Calculated properties

orthorhombic In2TeS (space group Ima2, orthorhombic) / PBE / formation energy from the elements -0.41 eV atom⁻¹
tetragonal TiTaCo6 (space group P4/mmm, tetragonal), +3.6% [100] uniaxial strain, lateral dimensions fixed / RPBE / theoretical bandgap 0.00 eV
Ge2Sc2Se2Te3 (space group Cm) / PBEsol / ⟨d⟩ from the Sc site to its 6 NNs 2.834 Å
monoclinic TiSn3S4Se4 (space group C2/m, monoclinic), +1% isotropic strain within the (010) plane / r2SCAN / unit cell dimension a 12.86 Å / b-axis lattice constant 7.436 Å / unit cell dimension c 7.585 Å / density 4.715 g/cm3 / average distance from each atom to its closest neighbor 2.565 Å / smallest first-neighbour distance of sulfur 2.456 Å
MgZr2O5 (space group Cmcm), -1.5% biaxial strain in the (001) plane / HSE06@PBE / theoretical minimum vertical band gap 6.581 eV
pyrite-type SiAs2 (space group Pa-3) / PET-OMAD-S (machine-learned potential) / formation energy from the elements -0.01 eV atom⁻¹ [experiment: SiAs2 (Pbam): formation enthalpy -11.1 kJ/mol (298 K, direct synthesis drop calorimetry)]
beta-Ge3N4 (space group P6_3/m, hexagonal), +2% biaxial strain parallel to (0001), zero out-of-plane strain / BLYP / average electron effective mass 0.19 m_0
monoclinic Mo4Te7S (space group Cm, monoclinic), -3% isotropic strain within the (001) plane / HSE06@PBE / theoretical bandgap 0.81 eV
Ta3Ge2Si4 (space group Fmm2) / PBEsol / volume per atom 14.9 Å³ per atom
PdPt5Ge3 (space group Amm2) / revPBE / theoretical bandgap 0.00 eV
monoclinic LiH4GaO4 (space group P2/m, monoclinic) / PBE+D3 / volume per atom 7.8 Å³ per atom
monoclinic Mn3NiCu2Al6 (space group P2/m, monoclinic) / SevenNet-0 (machine-learned potential) / lowest optical phonon frequency at Γ (imaginary shown as negative) 63.63 cm^-1
tetragonal Ni6GaSi (space group P4/mmm, tetragonal), uniaxially strained by -1% along [110] / LDA / density of states N(E) averaged over approximately EF ± 0.2 eV 0.923 states/eV per atom / strain energy Es 0.960 meV per atom / σ_uniaxial (tensile > 0) -2.972 GPa
PtTe2 (space group P-3m1) / SCAN / density of states N(E) averaged over approximately EF ± 0.2 eV 0.393 states/eV per atom
face-centered cubic Au / optB88-vdW / compression modulus 143 GPa [experiment: bulk modulus 173.2 GPa (298 K, isothermal)]
SiO2 (space group P6222), +1.5% uniaxial strain along [1-100], other dimensions held / AM05 / strain energy Es 1.745 meV per atom / σ_uniaxial (tensile > 0) 3.017 GPa